First-principles data

In2Ga3AlP6 (Cm) / PET-OMat-S (machine-learned potential) / polycrystalline shear modulus in the Voigt-Reuss-Hill approximation 41.12 GPa / Young's modulus E in the Hill approximation 102.9 GPa / νH 0.251 / empirical-model Hv 6.208 GPa / longitudinal sound speed in the polycrystalline material 5.572 km/s / aggregate shear-wave velocity VS 3.212 km/s
NbSe2, 2D sheet / vdW-DF2 / density of states within about 0.2 eV of the Fermi energy 1.128 states/eV per atom
α-Ti (P63/mmc), -1% biaxial strain in the (0001) plane / DFT-PBE / atomic volume 17.1 A^3/atom [experimental value: unstrained Ti (P63/mmc): volume 17.66 Å³/atom (diffraction)]
ordered In0.75Al0.25P0.5As0.5 (No. 160) / DFT-PBE / atomic volume 26.4 A^3/atom
β-quartz GeO2 (P6222) / HSE06+D3(BJ) / computed energy gap 5.15 eV [experimental value: GeO2 (rutile, P42/mnm): band gap 4.6 eV (single crystal, spectroscopic ellipsometry)]
ordered W0.5Mo0.5Te2 (No. 164) / DFT (LDA) (remark: doubtful) / directionally averaged hole effective mass (harmonic mean) 0.567 m_e
Sr2HfTiO6 (I4/m), -0.5% biaxial strain in the (001) plane / DFT-PBEsol / lattice strain perpendicular to the (001) planes 0.312 %
VPtS2Se2 (No. 164) / PBE+D3(BJ) / total magnetic moment per atom 0.21 Bohr magnetons per atom
Co2Pt2PdNi (C2/m), +1% biaxial strain in the (001) plane, other dimensions held / MACE-MPA-0 (machine-learned potential) / total energy per atom referenced to zero strain 3.942 meV per atom / ⟨σ∥⟩ (tension positive) 4.551 GPa
PbCaTiZrO6 (No. 216) / DFT (r2SCAN) / atomic volume 13.0 A^3/atom
C (Fd-3m), +3% uniaxial strain along [001] / Tersoff (force field) / total energy per atom referenced to zero strain 16.37 meV per atom / σ_uniaxial (tensile > 0) 30.55 GPa
ordered HgS0.5Se0.25Te0.25 (No. 156) / Stillinger-Weber (force field) / elastic stiffness constant C44 17.43 GPa / νH 0.352 / longitudinal sound speed in the polycrystalline material 3.124 km/s / aggregate shear-wave velocity VS 1.493 km/s / ΘD (elastic) 165.2 K
ordered Mg0.5Zn0.5Se (No. 160), uniaxial strain ∥ [0001]: +1.5% / DFT-PBEsol / frequency of the lowest Γ-point optical mode (negative values denote imaginary frequencies) 52.65 cm⁻¹
HfRuVN3 (No. 107) / DFT-PBEsol / atomic volume 10.1 A^3/atom
MgPb2S2Se (No. 44) / DFT-PBE (remark: doubtful) / frequency of the lowest Γ-point optical mode (negative values denote imaginary frequencies) -240.0 cm⁻¹
CoAg2 (No. 225) / optB86b-vdW (remark: doubtful: the average over energy may be far from the value at the Fermi level itself, and can even change the other way) / density of states within about 0.2 eV of the Fermi energy 1.640 states/eV per atom